Simulation summary

Y5SiSe5 (010) surface in C2/m, 8.5 Å film
functional: r2SCAN+SOC
work function φ: 3.2 eV

Zr4GeSi (101) surface in P4/mcc, 8.3 Å film
functional: DFT-HSE06
work function φ: 3.3 eV

TiNb3CN3 in R3m, (11-20) surface, 7.7 Å film
functional: DFT-r2SCAN
work function φ: 3.5 eV

HfPd2P2 in P-3m1, (11-20) surface, 3.9 Å film
functional: DFT-PBEsol
work function φ: 4.7 eV

Sc5Ag4Al (110) surface in P4/mmm, 7.2 Å film
functional: DFT (LDA)
work function φ: 3.8 eV

FeSi2 (101) surface in P4/mmm, 7.1 Å film
functional: DFT-PBEsol
work function φ: 4.6 eV
measured: FeSi2 (Cmce): work function 4.7 eV (film, ultraviolet photoelectron spectroscopy)

BaNiGa2 (10-10) surface in R-3m, 7.2 Å film
functional: DFT-r2SCAN
work function φ: 3.2 eV

MgLaCu2Ga2 (11-20) surface in P-3m1, 8.5 Å film
functional: HISS
work function φ: 3.8 eV

FeGaAl in I4mm, (110) surface, 10.7 Å film
functional: DFT-PBEsol
remark: doubtful
work function φ: 4.5 eV

NiCuS4, P substituting for S (site 2 of 2) in a sheet, 1 in 24
functional: DFT-PBEsol
work function φ: 5.0 eV

Sr3Ca4Zn (110) surface in P4/mmm, 11.0 Å film
functional: DFT-HSE06
work function φ: 2.7 eV

ScO (11-20) surface in R-3m, 9.8 Å film
functional: DFT-HSE06
work function φ: 2.6 eV

PtTa2S6 in C2/m, 2D sheet, 2 layers
functional: r2SCAN+D3(BJ)
work function φ: 5.7 eV

Sc3RhGa2 (110) surface in P4/mmm, 4.6 Å film
functional: DFT-r2SCAN
work function φ: 3.8 eV

Ti4PtZn, (101) film, about 9 Å thick, with Nb for the outermost Ti
functional: DFT-HSE06
work function φ: 3.6 eV

MgZrRh in Pnma, (001) surface, 4.1 Å film
functional: DFT (LDA)
work function φ: 3.2 eV

Sc2MnRh3 (11-20) surface in P-3m1, 8.8 Å film
functional: DFT-PBEsol
work function φ: 4.2 eV

ScAuAgGa, (110) surface slab, about 9 Å thick
functional: DFT-r2SCAN
work function φ: 4.0 eV

NbVSb4 (010) surface in Cm, 3.6 Å film
functional: vdW-DF2
work function φ: 4.6 eV

CoTeS in P3m1, 2D sheet, 1 layer
functional: rVV10
remark: doubtful
work function φ: 4.5 eV

Pd7SnP2 (110) surface in Fmmm, 4.0 Å film
functional: AM05
work function φ: 4.5 eV

AuAg3 (010) surface in C2/m, 7.2 Å film
functional: DFT (LDA)
work function φ: 4.6 eV

HfTi2Sb, (001) surface slab, about 8 Å thick (on the ordered crystal's own axes)
functional: HISS
work function φ: 4.1 eV

CrRu3 in Pmmn, (001) surface, 13.8 Å film
functional: r2SCAN+rVV10
work function φ: 4.8 eV